Calculated properties

Cu₅O₄Ru [P2/m] | r²SCAN | ΔEf -0.5 eV atom⁻¹
FeGa₂Te₅ [R-3m] | r²SCAN+rVV10 | ΔEf -0.1 eV atom⁻¹
InPtSi₂ [P2/m] | r²SCAN | ΔEf -0.3 eV atom⁻¹
OSn₂ [P4/nmm] | r²SCAN+rVV10 | ΔEf -0.9 eV atom⁻¹
MgO₄SnZr [Pnma] | r²SCAN+rVV10 | ΔEf -2.7 eV atom⁻¹
Cr₂RuS₅ [P-1] | r²SCAN+rVV10 | ΔEf -0.7 eV atom⁻¹
BCoGa [C2/c] | r²SCAN | ΔEf 0.0 eV atom⁻¹
Ga₂IrO₅ [C2/m] | r²SCAN | ΔEf -1.6 eV atom⁻¹
Mg3Sb2 [I41/acd] | r²SCANh | ΔEf -0.6 eV atom⁻¹ [experiment: Mg3Sb2 (P-3m1): formation enthalpy = -0.59 eV/atom]
Br₂CF₃OOsTl₂ [P2₁/c] | r²SCAN+rVV10 | ΔEf -1.3 eV atom⁻¹
rock-salt MgSe [Fm-3m], no spin | r²SCAN | ΔEf -1.5 eV atom⁻¹ [experiment: MgSe (Fm-3m): formation enthalpy = -293 kJ/mol (powder, tabulated experimental enthalpy)]
NiBe2 [I4/mmm] | r²SCAN | ΔEf -0.3 eV atom⁻¹
Mg₁₇Mn₃O₂₅V₅ [Cm] | r²SCAN+U | ΔEf -2.7 eV atom⁻¹
Ag₂O₃Si [Aem2] | r²SCAN | ΔEf -1.5 eV atom⁻¹
AlIn₅O₄ [P-3m1] | r²SCAN | ΔEf -1.6 eV atom⁻¹
V2GaSn [P4/mmm] | r²SCAN | ΔEf -0.1 eV atom⁻¹